Computed values

PBEsol gives CuGaSeTe (I212121) an isotropic shear modulus μ (Hill approximation) of 28.04 GPa and an isotropic Young's modulus in the Voigt–Reuss–Hill (VRH) scheme of 73.17 GPa.

SevenNet-0 (machine-learned potential) gives TiNbInC (P63mc) an isotropic shear modulus μ (Hill approximation) of 47.71 GPa, an isotropic Young's modulus in the Voigt–Reuss–Hill (VRH) scheme of 127.9 GPa, an elastic stiffness constant C11 of 192.1 GPa, an elastic stiffness constant C12 of 95.28 GPa, an elastic stiffness constant C13 of 103.9 GPa and an elastic stiffness constant C33 of 215.8 GPa.

SevenNet-0 (machine-learned potential) gives Nb2PbS (Imm2) an isotropic shear modulus μ (Hill approximation) of 25.60 GPa, an isotropic Young's modulus in the Voigt–Reuss–Hill (VRH) scheme of 72.33 GPa, a Poisson's ratio νH in the Hill approximation of 0.413, a longitudinal wave velocity of the polycrystalline aggregate of 4.349 km s⁻¹, a transverse sound velocity vt of the polycrystalline aggregate of 1.676 km s⁻¹ and a θD from elastic constants of 210.7 K.

SevenNet-0 (machine-learned potential) predicts that InAlCdO4 (R3m) has an isotropic shear modulus μ (Hill approximation) of 34.88 GPa, an isotropic Young's modulus in the Voigt–Reuss–Hill (VRH) scheme of 96.93 GPa, an elastic stiffness constant C11 of 191.5 GPa, an elastic stiffness constant C12 of 110.0 GPa, an elastic stiffness constant C13 of 119.7 GPa and an elastic stiffness constant C33 of 246.4 GPa.

SevenNet-0 (machine-learned potential) predicts that Ba2ScTaO6 (P4/mmm) has an isotropic shear modulus μ (Hill approximation) of 87.02 GPa, an isotropic Young's modulus in the Voigt–Reuss–Hill (VRH) scheme of 216.2 GPa, an elastic stiffness constant C11 of 284.5 GPa, an elastic stiffness constant C12 of 86.48 GPa, an elastic stiffness constant C13 of 77.42 GPa and an elastic stiffness constant C33 of 216.6 GPa.

PET-OMAD-S+D3(BJ) (machine-learned potential) gives Y3Sc2N5 (R-3m) an isotropic shear modulus μ (Hill approximation) of 137.1 GPa, an isotropic Young's modulus in the Voigt–Reuss–Hill (VRH) scheme of 329.0 GPa, an elastic stiffness constant C11 of 354.1 GPa, an elastic stiffness constant C12 of 91.27 GPa, an elastic stiffness constant C13 of 96.90 GPa and an elastic stiffness constant C33 of 363.4 GPa.

r2SCAN gives ScGaO3 (R32) an isotropic shear modulus μ (Hill approximation) of 90.10 GPa, an isotropic Young's modulus in the Voigt–Reuss–Hill (VRH) scheme of 236.3 GPa, an elastic stiffness constant C11 of 356.8 GPa, an elastic stiffness constant C12 of 166.5 GPa and an elastic stiffness constant C13 of 134.4 GPa.

PET-OMat-S+D3(BJ) (machine-learned potential) gives InGaN2 (P3m1) an isotropic shear modulus μ (Hill approximation) of 76.64 GPa, an isotropic Young's modulus in the Voigt–Reuss–Hill (VRH) scheme of 195.1 GPa, an elastic stiffness constant C11 of 247.2 GPa, an elastic stiffness constant C12 of 92.16 GPa, an elastic stiffness constant C13 of 78.68 GPa and an elastic stiffness constant C33 of 298.7 GPa.

PET-OMat-S (machine-learned potential) gives Pb2FeCoO6 (Fm-3m) an isotropic shear modulus μ (Hill approximation) of 54.05 GPa, an isotropic Young's modulus in the Voigt–Reuss–Hill (VRH) scheme of 141.1 GPa, an elastic stiffness constant C11 of 160.8 GPa, an elastic stiffness constant C12 of 100.8 GPa, an elastic stiffness constant C44 of 80.09 GPa and a Poisson's ratio νH in the Hill approximation of 0.305.

rev-vdW-DF2 gives cubic SrHfO3 (Pm-3m) an isotropic shear modulus μ (Hill approximation) of 106.6 GPa, an isotropic Young's modulus in the Voigt–Reuss–Hill (VRH) scheme of 263.8 GPa, an elastic stiffness constant C11 of 349.7 GPa, an elastic stiffness constant C12 of 76.69 GPa and an elastic stiffness constant C44 of 90.22 GPa. In experiments on SrHfO3 (orthorhombic perovskite, Pnma), the shear modulus is 87.9 GPa (ceramic, 298 K, 91% dense, ultrasonic pulse-echo). In experiments on SrHfO3 (perovskite, Pnma), the Young's modulus is 194 GPa.

PET-OMat-S (machine-learned potential) gives HfTiS4 (Pc) an isotropic shear modulus μ (Hill approximation) of 40.09 GPa, an isotropic Young's modulus in the Voigt–Reuss–Hill (VRH) scheme of 105.1 GPa, a Poisson's ratio νH in the Hill approximation of 0.311, a longitudinal wave velocity of the polycrystalline aggregate of 5.290 km s⁻¹, a transverse sound velocity vt of the polycrystalline aggregate of 2.769 km s⁻¹ and a θD from elastic constants of 347.0 K.

PET-OMat-S (machine-learned potential) gives Y2Ru2GeSi (Pmn21) an isotropic shear modulus μ (Hill approximation) of 49.68 GPa and an isotropic Young's modulus in the Voigt–Reuss–Hill (VRH) scheme of 131.1 GPa.

PET-OMat-S (machine-learned potential) predicts that NbP (I41md) has an isotropic shear modulus μ (Hill approximation) of 107.1 GPa, an isotropic Young's modulus in the Voigt–Reuss–Hill (VRH) scheme of 268.1 GPa, an elastic stiffness constant C11 of 312.4 GPa, an elastic stiffness constant C12 of 150.9 GPa, an elastic stiffness constant C13 of 116.3 GPa and an elastic stiffness constant C33 of 249.5 GPa. Experiment gives it a C11 of 350 GPa (tetragonal non-centrosymmetric, single crystal, 77 K, ultrasound pulse-echo) and a C33 of 280 GPa (tetragonal, 1.8 K, ultrasound pulse-echo with density).

PET-OMAD-S (machine-learned potential) predicts that SnGeSe2 (P4/mmm) has an isotropic shear modulus μ (Hill approximation) of 26.97 GPa, an isotropic Young's modulus in the Voigt–Reuss–Hill (VRH) scheme of 70.80 GPa, an elastic stiffness constant C11 of 97.39 GPa, an elastic stiffness constant C12 of 71.99 GPa, an elastic stiffness constant C13 of 19.22 GPa and an elastic stiffness constant C33 of 150.6 GPa.

PBEsol gives B20 CoGe (P213) an isotropic shear modulus μ (Hill approximation) of 88.13 GPa, an isotropic Young's modulus in the Voigt–Reuss–Hill (VRH) scheme of 228.6 GPa, an elastic stiffness constant C11 of 290.1 GPa, an elastic stiffness constant C12 of 136.5 GPa and an elastic stiffness constant C44 of 96.62 GPa.

PBE gives PbSn3O8 (Cmmm) an isotropic shear modulus μ (Hill approximation) of 71.73 GPa and an isotropic Young's modulus in the Voigt–Reuss–Hill (VRH) scheme of 186.2 GPa.

PET-OMat-S (machine-learned potential) gives MgHg4Se5 (I-4m2) an isotropic shear modulus μ (Hill approximation) of 14.94 GPa, an isotropic Young's modulus in the Voigt–Reuss–Hill (VRH) scheme of 40.01 GPa, an elastic stiffness constant C11 of 67.67 GPa, an elastic stiffness constant C12 of 22.74 GPa, an elastic stiffness constant C13 of 35.89 GPa and an elastic stiffness constant C33 of 50.22 GPa.

CHGNet 0.3.0 (machine-learned potential) predicts that Pr2PdO4 (I4/mmm) has an isotropic shear modulus μ (Hill approximation) of 23.86 GPa, an isotropic Young's modulus in the Voigt–Reuss–Hill (VRH) scheme of 67.11 GPa, an elastic stiffness constant C11 of 186.4 GPa, an elastic stiffness constant C12 of 158.9 GPa, an elastic stiffness constant C13 of 72.75 GPa and an elastic stiffness constant C33 of 142.6 GPa.

PET-OMat-S (machine-learned potential) gives AgCoSn (I4/mmm) an isotropic shear modulus μ (Hill approximation) of 26.55 GPa, an isotropic Young's modulus in the Voigt–Reuss–Hill (VRH) scheme of 73.21 GPa, an elastic stiffness constant C11 of 124.4 GPa, an elastic stiffness constant C12 of 104.0 GPa, an elastic stiffness constant C13 of 80.50 GPa and an elastic stiffness constant C33 of 128.6 GPa.

SevenNet-l3i5+D3(BJ) (machine-learned potential) predicts that Na3LiBrCl3 (Ima2) has an isotropic shear modulus μ (Hill approximation) of 2.62 GPa, an isotropic Young's modulus in the Voigt–Reuss–Hill (VRH) scheme of 7.53 GPa, a Γ-point frequency of the computational cell's topmost phonon branch of 368.9 1/cm, a ΔE vs. R3m order of 0.697 meV atom⁻¹, a Poisson's ratio νH in the Hill approximation of 0.437 and a longitudinal wave velocity of the polycrystalline aggregate of 3.427 km s⁻¹.

PBE+D3(BJ) predicts that ZrSe2 (P-3m1) has an isotropic shear modulus μ (Hill approximation) of 26.54 GPa, an isotropic Young's modulus in the Voigt–Reuss–Hill (VRH) scheme of 63.74 GPa, an elastic stiffness constant C11 of 110.4 GPa, an elastic stiffness constant C12 of 21.82 GPa, an elastic stiffness constant C13 of 8.81 GPa and an elastic stiffness constant C33 of 48.61 GPa.

PBEsol predicts that YPdBi (F-43m) (lattice parameters set to YNiBi values) has an isotropic shear modulus μ (Hill approximation) of 56.50 GPa, an isotropic Young's modulus in the Voigt–Reuss–Hill (VRH) scheme of 149.9 GPa, an elastic stiffness constant C11 of 220.1 GPa, an elastic stiffness constant C12 of 106.4 GPa and an elastic stiffness constant C44 of 56.28 GPa.

MACE-MPA-0 (machine-learned potential) gives CaZnO2 (R-3m) an isotropic shear modulus μ (Hill approximation) of 33.68 GPa, an isotropic Young's modulus in the Voigt–Reuss–Hill (VRH) scheme of 93.21 GPa, an energy relative to the I41/amd phase of 13.79 meV atom⁻¹, a Poisson's ratio νH in the Hill approximation of 0.384, a longitudinal wave velocity of the polycrystalline aggregate of 6.138 km s⁻¹ and a transverse sound velocity vt of the polycrystalline aggregate of 2.665 km s⁻¹.

SevenNet-l3i5 (machine-learned potential) predicts that Li2TiMoO6 (R-3) has an isotropic shear modulus μ (Hill approximation) of 76.41 GPa, an isotropic Young's modulus in the Voigt–Reuss–Hill (VRH) scheme of 193.6 GPa, an elastic stiffness constant C11 of 244.3 GPa, an elastic stiffness constant C12 of 73.56 GPa, an elastic stiffness constant C13 of 97.09 GPa and an elastic stiffness constant C33 of 220.5 GPa.